Simulation summary

| compound | symmetry | system | expt. | method | remark | result |
|---|---|---|---|---|---|---|
| MoP | P-6m2 | +0.8% uniaxial strain along [1-100] | - | r2SCAN+SOC | - | density of states N(E) averaged over approximately E_F ± 0.2 eV 0.384 states/eV per atom; average electron speed at the Fermi level 6.238 10⁵ m/s; total energy per atom referenced to zero strain 0.821 meV atom⁻¹; uniaxial stress σ (positive in tension) 2.364 GPa |
| Rb3Cl2Br | P-3m1, No. 164 | - | - | DFT-r2SCAN | - | theoretical min. direct gap 5.057 eV |
| Sc3BiSe4Cl4 | Cm, No. 8 | - | - | MACE-MPA-0+D3(BJ) (machine-learned potential) | - | ΔH_f -1.67 eV/atom |
| chromium dinitride | P63/mmc, No. 194 | - | - | DFT-r2SCAN | without LO-TO splitting | top zone-centre optical mode 1203 1/cm |
| SnGeSi | C2/m, No. 12 | -1.6% biaxial strain in the (100) plane | - | DFT-HSE06 | - | wavenumber of the lowest-lying optical phonon at the Brillouin zone centre (negative if imaginary) 59.62 1/cm |
| Mg3CaO4 | Cmmm, No. 65 | - | - | DFT-r2SCAN | - | theoretical min. direct gap 4.967 eV |
| Rb2AsCl5 | I4mm | - | - | DFT-PBEsol | - | theoretical bandgap 3.06 eV |
| cobalt metal | R-3m, No. 166 | - | Co (P63/mmc): saturation moment per atom 1.71 μB | DFT-HSE06 | doubtful: the run may have ended in a false, metastable or unconverged electronic or spin state | magnetic moment 1.98 μB/atom |